At the r2SCAN+D3 level, rhombohedral BiAgP2Se6 (No. 148) shows an enthalpy of formation of -0.24 eV atom⁻¹.
According to vdW-DF-cx, CaTi2O4-type magnesium chromite has an enthalpy of formation of -2.25 eV atom⁻¹. Experimentally, MgCr2O4 (Fd-3m) has a formation enthalpy of -1771.1 kJ/mol (298 K).
According to revPBE+D3, ferroelectric LiTaO3 (R3c) has an enthalpy of formation of -2.67 eV atom⁻¹. Experimentally, LiTaO3 (R3c) has a formation enthalpy of -1416 kJ/mol (rhombohedral, powder, 298 K, oxide melt solution calorimetry with thermochemical cycle).
According to PBE+U, corundum-type Nb2Co4O9 has an enthalpy of formation of -2.07 eV atom⁻¹.
According to PBE, PbSiO3 (P2/c) has an enthalpy of formation of -2.16 eV atom⁻¹. Experimentally, it has a formation enthalpy of -273.83 kcal/mol (alamosite).
According to RPBE, CsErZnTe3 (Cmcm) has an enthalpy of formation of -1.10 eV atom⁻¹.
According to vdW-DF3-opt2, rock-salt NaCl (Fm-3m) has an enthalpy of formation of -1.99 eV atom⁻¹. Experiment gives NaCl (Fm-3m) a formation enthalpy of -411.15 kJ/mol, or -2.1307 eV/atom (halite, 298 K).
According to LAK, monoclinic indium(III) bromide (No. 12) has an enthalpy of formation of -1.03 eV atom⁻¹. Experiment gives it a formation enthalpy of -97.2 kcal/mol, or -1.05 eV/atom (298 K).
According to PBE0, orthorhombic Sn2SrSe4 (No. 43) (remark: it relaxed far from the starting structure) has an enthalpy of formation of -0.93 eV atom⁻¹.
According to r2SCAN, orthorhombic barium zinc oxysulfide (No. 63) has an enthalpy of formation of -2.05 eV atom⁻¹.
According to revPBE, orthorhombic Ag2GeS3 (No. 36) has an enthalpy of formation of -0.20 eV atom⁻¹. In the lab, it shows a formation enthalpy of -198 kJ/mol (298 K, EMF).
According to optB88-vdW, fluorite cadmium fluoride has an enthalpy of formation of -2.35 eV atom⁻¹. Experimentally, it has a formation enthalpy of -700 kJ/mol (298 K, thermochemical tables).
At the BLYP level, Bi12TiO20 (I23) shows an enthalpy of formation of -1.39 eV atom⁻¹.
At the BLYP level, orthorhombic V4Ag11KO16 (No. 61) (remark: it relaxed far from the starting structure) shows an enthalpy of formation of -1.35 eV atom⁻¹.
According to r2SCANh, 2H-tungsten diselenide has an enthalpy of formation of -0.63 eV atom⁻¹. When WSe2 (P63/mmc) is measured, the formation enthalpy is -185.3 kJ/mol (298 K).
At the MS2 level, B2 IrSc shows an enthalpy of formation of -0.97 eV atom⁻¹. Experiment gives IrSc (Pm-3m) a formation enthalpy of -180 kJ/mol (give or take 0.031, by direct synthesis calorimetry).
According to optB86b-vdW, Cr2N (P-31m) has an enthalpy of formation of -0.51 eV atom⁻¹. When Cr2N (P-31m) is measured, the formation enthalpy is -125.52 kJ/mol (single crystal, 298.15 K, adopted from combustion calorimetry and nitrogen equilibrium pressures).
According to B3LYP, Nowotny–Juza lithium zinc phosphide has an enthalpy of formation of -0.71 eV atom⁻¹.
According to r2SCAN+rVV10, tetragonal FeBaSi4O10 (No. 130) has an enthalpy of formation of -2.92 eV atom⁻¹.
According to RPBE, orthorhombic Sn2BaS5 (No. 56) has an enthalpy of formation of -0.79 eV atom⁻¹.
At the r2SCAN0 level, Tl2Cd2(SO4)3 (P213) shows an enthalpy of formation of -1.53 eV atom⁻¹.
At the r2SCAN0 level, cubanite (Fe2CuS3) shows an enthalpy of formation of -0.79 eV atom⁻¹.
At the PBEsol level, GaCl3 (C2/m) shows an enthalpy of formation of -1.14 eV atom⁻¹. Measurements on it find a formation enthalpy of -525 kJ/mol, or -1.36 eV/atom (298 K, thermochemical tables).
At the r2SCAN+D4 level, rock-salt lithium iodide shows an enthalpy of formation of -1.37 eV atom⁻¹. Measurements on it find a formation enthalpy of -1.4013 eV/atom (298.15 K).